Simulation summary

* hexagonal silver copper manganese oxide AgCuMn2O4 [P63/mmc]: PBE+U magnetic moment 1.00 μB per atom
* cubic intermetallic Ni7Au [Fm-3m]: AM05 (remark: doubtful) magnetic moment 0.49 μB per atom
* CrB-type GaNd, (010) plane strained biaxially by +2%, remaining dimensions unchanged: PBE magnetic moment 1.79 μB per atom
* tetragonal intermetallic Fe2RhCo [P4/mmm]: PW91 magnetic moment 2.11 μB per atom
* hexagonal intermetallic GdNi5 [P6/mmm]: PBEsol magnetic moment 1.37 μB per atom; vs lab value: saturation moment per atom 1.033 μB
* orthorhombic intermetallic MnCoPdNi [Pmmm], (100) plane strained biaxially by -3%: r2SCAN magnetic moment 1.69 μB per atom
* cubic strontium titanium manganese oxide Sr2TiMnO6 [Fm-3m], (001) plane strained biaxially by +2.4%: r2SCAN magnetic moment 0.30 μB per atom
* tetragonal intermetallic MnFe2Ni9 [P4/mmm], (001) plane strained biaxially by +1.6%, remaining dimensions unchanged: PBEsol magnetic moment 1.21 μB per atom
* tetragonal intermetallic FePt2Ni9 [P4/mmm], +2% [001] uniaxial strain: r2SCAN magnetic moment 0.88 μB per atom
* stannite SnCoCu2Se4: PBE magnetic moment 0.32 μB per atom
* monoclinic Mn2Se3O8 [C2/c]: PBE+U magnetic moment 0.00 μB per atom
* HfTi2RuO8 [Pm]: r2SCAN magnetic moment 0.17 μB per atom
* monoclinic Pb2Co4O9F2 [C2/m]: PBE+U magnetic moment 0.58 μB per atom
* Li2Ag2VO4 [Amm2]: r2SCAN magnetic moment 0.00 μB per atom
* tetragonal intermetallic MnFeCo3Ni3 [P4mm]: PBE magnetic moment 1.36 μB per atom
* orthorhombic intermetallic MnFePtCo [Pmmm], (100) plane strained biaxially by -1%: PBE magnetic moment 0.00 μB per atom
* Pt2Co3Ni3 [P4mm]: PBE magnetic moment 0.99 μB per atom
* orthorhombic potassium cadmium vanadium fluoride KCdVF7 [Cmcm]: r2SCAN magnetic moment 0.10 μB per atom
* orthorhombic strontium ruthenium oxide SrRuO3 [Imma]: r2SCAN magnetic moment 0.40 μB per atom; vs lab value: SrRuO3 (Pnma): saturation moment per atom 0.32 μB
* hexagonal intermetallic RhCo [P-6m2], (11-20) plane strained biaxially by +0.5%: PBE magnetic moment 1.25 μB per atom
* orthorhombic rubidium vanadium zinc antimonide Rb2V2Zn5Sb2 [Cmcm]: PBE magnetic moment 0.00 μB per atom
* trigonal cobalt silver aluminum arsenide Co2Ag2AlAs [P3m1]: PBE (remark: doubtful) magnetic moment 0.06 μB per atom
* L21 InAg2Tm: r²SCAN+rVV10 magnetic moment 0.40 μB per atom
* tetragonal titanium niobium oxide TiNbO4 [I-4m2], (001) plane strained biaxially by +1.6%, remaining dimensions unchanged: PW91 magnetic moment 0.11 μB per atom
* monoclinic magnesium manganese zinc oxide MgMn3Zn4O8 [Cm]: PBE+U magnetic moment 0.31 μB per atom
* orthorhombic intermetallic Fe2PtNi [Cmmm], -2% [001] uniaxial strain: PBE magnetic moment 1.60 μB per atom
* tetragonal molybdenum oxide MoO2 [I41/amd]: r²SCAN+D3(BJ) magnetic moment 0.67 μB per atom
* tetragonal strontium titanium ruthenium oxide Sr2TiRuO6 [P4/mmm]: vdW-DF-cx (remark: doubtful) magnetic moment 0.03 μB per atom
* K2Ni2O3F2 [C2/m]: PBE+U magnetic moment 0.00 μB per atom
* rhombohedral lithium iron palladium oxide Li3Fe3PdO8 [R-3m]: revTPSS magnetic moment 1.00 μB per atom
* tetragonal intermetallic NiPt [P4/mmm], lattice parameters set to NiFe values: r2SCAN magnetic moment 0.50 μB per atom; vs lab value: unstrained NiPt (disordered, Fm-3m): saturation moment per atom 0.25 μB (disordered, vibrating sample magnetometer)
* monoclinic hafnium titanium vanadium oxide Hf2TiVO8 [Cm], (100) plane strained biaxially by +1%: PBEsol magnetic moment 0.08 μB per atom